PBEsol run on ZrTiNi2Ge4 [P4mm, #99] finished: bulk modulus = 135 GPa
PBEsol run on TaZr2W3C3 [P3m1, #156] finished: bulk modulus = 246 GPa
MEAM (force field) run on CoPt3 [C2/m, #12] finished: bulk modulus = 258 GPa
PBEsol run on CaRhNiSn2 [I-4m2, #119] finished: bulk modulus = 80 GPa
PBEsol run on PbCd2SSe2 [P3m1, #156] finished: bulk modulus = 68 GPa
PBEsol run on WNbC [P-3m1, #164] finished: bulk modulus = 278 GPa
PET-OMAD-S (machine-learned potential) run on hcp Mg finished: bulk modulus = 35 GPa; vs experiment: bulk modulus 35.6 GPa (experimental value quoted from the AIP Handbook)
BEEF-vdW run on Ca4BiS2Br [I4/mmm, #139] finished: bulk modulus = 39 GPa
PBEsol run on BaTiAs2 [P63/mmc] finished: bulk modulus = 68 GPa
HSE06 run on TiTaW4 [Cmmm, #65] finished: bulk modulus = 259 GPa
SevenNet-l3i5 (machine-learned potential) run on KRbAg2ZrTe4 [P2, #3] finished: bulk modulus = 15 GPa
MACE-MPA-0 (machine-learned potential) run on Ba2AuAl2 [R-3m, #166] finished: bulk modulus = 19 GPa
PET-MAD-S 1.6 (machine-learned potential) run on Sn2Au4SbBi [I4/mmm, #139] finished: bulk modulus = 85 GPa
MACE-MPA-0 (machine-learned potential) run on LaPt2Mg2 [P4/mmm, #123] finished: bulk modulus = 78 GPa
HSE06 run on Ca2Pd3Ga [R-3m, #166] finished: bulk modulus = 87 GPa
PBEsol run on Na2La2SeS3 [Cm, #8] finished: bulk modulus = 40 GPa
HSE06 run on MgScCu3Ag [R3m, #160] finished: bulk modulus = 92 GPa
PET-OMat-S (machine-learned potential) run on TiNiSi4 [R-3m, #166] finished: bulk modulus = 121 GPa
PBEsol run on Hf2TiSi6 [C222, #21] finished: bulk modulus = 149 GPa
MACE-MPA-0 (machine-learned potential) run on TaRuPtNi [Pmmm, #47] finished: bulk modulus = 279 GPa
LDA run on cubic perovskite BaNbO3 [Pm-3m] finished: bulk modulus = 200 GPa
rev-vdW-DF2 run on Al3N2P [P3m1, #156] finished: bulk modulus = 124 GPa
HISS run on La4BiSbO4 [Cmmm] finished: bulk modulus = 68 GPa
PBEsol run on Mg3HgSe4 [P-43m, #215] finished: bulk modulus = 49 GPa
PET-MAD-S 1.6 (machine-learned potential) run on LaYCu2Ga2 [P-3m1, #164] finished: bulk modulus = 68 GPa
PET-OMat-S (machine-learned potential) run on Fe9Zn2Cd [Cmmm, #65] finished: bulk modulus = 171 GPa
rVV10 run on HgGaI4 [P-1, #2] finished: bulk modulus = 14 GPa
PET-OMAD-S (machine-learned potential) run on 4H-SiC, at 5 GPa finished: bulk modulus = 233 GPa; vs experiment: SiC (4H, P63mc) at ambient pressure: bulk modulus 220 GPa (300 K)
PET-OMat-S (machine-learned potential) run on Ba2Sr2Mg4Si3Ge [I4mm, #107] finished: bulk modulus = 36 GPa
PET-OMAD-S (machine-learned potential) run on Ni3AuIn8 [Pm-3m, #221] finished: bulk modulus = 87 GPa
PBEsol run on Ag2PbSeTe2 [Cmc21, #36] finished: bulk modulus = 45 GPa
PBEsol run on NbCr3 [Immm, #71] finished: bulk modulus = 242 GPa